r²SCAN run on Ga3Al4As4Sb3 in R3m finished: formation energy = -0.4 eV/atom
MACE-MPA-0 (machine-learned potential) run on Ni5Ir3 in Cmmm (remark: without LO-TO splitting) finished: highest Γ-point phonon frequency = 233 cm^-1
GGA-PBEsol run on ordered Zr0.5Ti1.5CoNiGe2 in Pm, under 6 GPa finished: average volume per atom = 13 Å³ per atom
LDA run on ScAsSeTe2 in R-3m finished: calculated energy gap = 0.2 eV
HSE run on Ta3VMoC5 in Cm finished: density of electronic states g(E) within roughly 0.2 eV on either side of the Fermi level = 0.269 states/eV per atom
r²SCAN run on PbB2Te4 in I422 finished: Debye temperature derived from elastic moduli = 190.4 K
SevenNet-l3i5 (machine-learned potential) run on NiRh5 in P-3m1 finished: bulk elastic modulus = 253 GPa
r²SCAN run on BiTi2 in I4/mmm, under 4 GPa finished: change in cell volume = -4.298 %
GGA-PBEsol run on zinc-blende CuCl in F-43m finished: Poisson's ratio νH in the Hill approximation = 0.423, longitudinal wave velocity of the polycrystalline aggregate = 4.171 km/s, transverse elastic wave velocity in the polycrystal = 1.527 km/s, Debye temperature derived from elastic moduli = 194.3 K [measured: Poisson's ratio 0.396 (zincblende, Hill average from single-crystal stiffnesses, ultrasonic pulse), longitudinal speed of sound 3.512 km/s (zincblende, Hill average from single-crystal stiffnesses, ultrasonic pulse), transverse speed of sound 1.456 km/s (zincblende, Hill average from single-crystal stiffnesses, ultrasonic pulse), Debye temperature 180.4 K (from elastic constants)]
GGA-PBEsol run on ordered Si0.5Ge0.5S2 in P2221 finished: calculated energy gap = 2.5 eV
PBEsol+DMFT run on InTiSc2 in P4/mmm, fixed Sc2ZrIn cell finished: calculated energy gap = 0.0 eV
PET-OMat-S (machine-learned potential) run on Co9TaHf2 in R-3m finished: formation energy = -0.2 eV/atom